PrCoGe (P4/nmm): theory against experiment

Lattice constant c
- calculated, DFT-PBEsol: 6.716 Å
- lab: 6.856 Å (diffraction)
- lab: 6.842 Å (PbFCl type)

Lattice constant a
- calculated, DFT-PBEsol: 4.04 Å
- lab: 4.181 Å (PbFCl type)

Volume
- calculated, MACE-MPA-0 (machine-learned potential): 20.41 Å³/atom
- calculated, DFT (r2SCAN): 20.51 Å³/atom
- calculated, DFT-PBEsol: 18.28 Å³/atom
- lab: 19.67 Å³/atom (diffraction)